Computed values

| Formula | Symmetry | Case | experiment | Functional | Remark | Result |
|---|---|---|---|---|---|---|
| Cs2SbO2(AsO4) | P21/m | temperature: 300 | - | Boltzmann equation in PET-OMAD, on a structure that the potential relaxed and DFT didn't | - | share of the lattice thermal conductivity that is tunnelling between modes at 300 K by the Boltzmann equation in a learned potential 24 %; share of the heat-carrying phonons' scattering that is by four-phonon collisions at 300 K by the Boltzmann equation in a learned potential 19 %; free path beyond which half of the heat is carried at 300 K by the Boltzmann equation in a learned potential 3.7 nm |
| Lu2CBr2 | P-3m1 | - | - | HSE06+D3 | - | volume 21 Å³ per atom |
| K6HCl3 | P3m1 | - | - | r2SCAN | - | least plasma energy over polarisations 0.00 eV; share of sunlight that a flat surface absorbs 59 %; plasmonic quality −ε1/ε2 at 633 nm 2.87; reflectance at 633 nm 35 %; contrast of the reflectance between polarisations at 633 nm 96 points |
| K3HgZn2Sb3 | Cmcm | - | - | r2SCAN+rVV10 | - | net moment 0.0 μB per atom |
| Ra3Ga3NbSi2O14 | P1 | - | - | r2SCAN | - | density 6.12 g/cm³; energy above competing phases 37 meV/atom; cohesive energy 5.77 eV/atom |
| L12 ScIn3 | - | - | - | phonons alone in r2SCAN, at 300 K | - | mean free path of electrons at 300 K in r2SCAN 8.5 nm |
| CsRbAu | Cmcm | - | - | PBEsol | - | density 4.55 g/cm³; states at Fermi level 0.51 per eV per atom |
| Tl2Pb2Te3 | R-3m | - | - | optB86b-vdW | - | net moment 0.0 μB per atom |
| CaGeP2S6 | Pc | - | - | r2SCAN+rVV10 | - | energy of formation -0.8 eV per atom |
| CaPt2O6 | P-31m | - | - | r2SCAN | - | computed band gap 0.0 eV |
| GaTeCl | P63mc | - | GaTeCl (Pnnm): volume = 28.80 Å³/atom (diffraction) | r2SCAN+rVV10 | - | volume 31 Å³ per atom |
| RbB6 | Pm-3m | - | - | PBEsol, fully quasi-harmonic | - | mean linear thermal expansion at 300 K in the full quasi-harmonic approximation by PBEsol 5.3 10⁻⁶/K |
| HB4O5F3 | P21 | - | - | r2SCAN | - | net moment 0.0 μB per atom |
| SrBeSbH | P3m1 | - | - | r2SCAN+rVV10 | - | energy of formation -0.7 eV per atom |
| NaGeBr3 | R3c | - | - | PBEsol | - | electronic permittivity 4.99; lowest optical vibration at Γ 38 cm⁻¹; highest vibration at Γ, with the longitudinal shift 202 cm⁻¹; mean frequency of the polar vibrations 76 cm⁻¹ |
| Cu2AsPS2 | C2221 | - | - | r2SCAN | without LO-TO splitting | top optical phonon 426 cm⁻¹ |
| BaAuSi3 | I4mm | - | - | r2SCAN | - | net moment 0.0 μB per atom |
| TlICl | P21/c | - | - | HSE06 | - | computed least direct gap 2.52 eV |
| AcPO4 | P21/c | temperature: 300 | - | Boltzmann equation in PET-MAD, on a structure that the potential relaxed and DFT didn't | - | mean lattice thermal conductivity at 300 K by the Boltzmann equation in a learned potential 2.33 W/(m K); lattice thermal conductivity in its best direction at 300 K by the Boltzmann equation in a learned potential 2.70 W/(m K); lattice thermal conductivity in its worst direction at 300 K by the Boltzmann equation in a learned potential 2.03 W/(m K); ratio of the best direction's lattice thermal conductivity to the worst's at 300 K by the Boltzmann equation in a learned potential 1.33; mean lattice thermal conductivity with one isotope of each element at 300 K by the Boltzmann equation in a learned potential 2.33 W/(m K); mean width of the phonons, as a share of their frequency, at 300 K by the Boltzmann equation in a learned potential 2.3 % |
| Al2CrO6 | R3m | temperature: 300 | - | Boltzmann equation in PET-OMat, on a structure that the potential relaxed and DFT didn't | - | mean lattice thermal conductivity at 300 K by the Boltzmann equation in a learned potential 8.06 W/(m K); lattice thermal conductivity in its best direction at 300 K by the Boltzmann equation in a learned potential 8.06 W/(m K); lattice thermal conductivity in its worst direction at 300 K by the Boltzmann equation in a learned potential 8.05 W/(m K); ratio of the best direction's lattice thermal conductivity to the worst's at 300 K by the Boltzmann equation in a learned potential 1.00; mean lattice thermal conductivity with one isotope of each element at 300 K by the Boltzmann equation in a learned potential 8.08 W/(m K); mean width of the phonons, as a share of their frequency, at 300 K by the Boltzmann equation in a learned potential 1.3 % |
| CaAl2Se4 | Cccm | - | - | an independent-particle absorption spectrum (r2SCAN, shifted to G0W0's gap) | - | birefringence at 230 nm 0.382; refractive index at 230 nm 3.59; computed height of the onset of absorption above the band gap 0.24 eV |
| Au2Ga2Te | I4/mmm | wavelength: 633, thickness: 10 | - | PBEsol, from the optical spectrum | - | plasma energy of the free electrons 7.06 eV |
| NaLi4 | I4/m | - | - | isotropic Eliashberg theory in PBEsol | - | superconducting temperature by isotropic Eliashberg theory 0.0 K |
| half-Heusler LiMgN | - | - | LiMgN (alloy, Fm-3m): band gap = 3.2 eV (photoacoustic spectroscopy) | HSE06 | - | computed least direct gap 3.65 eV |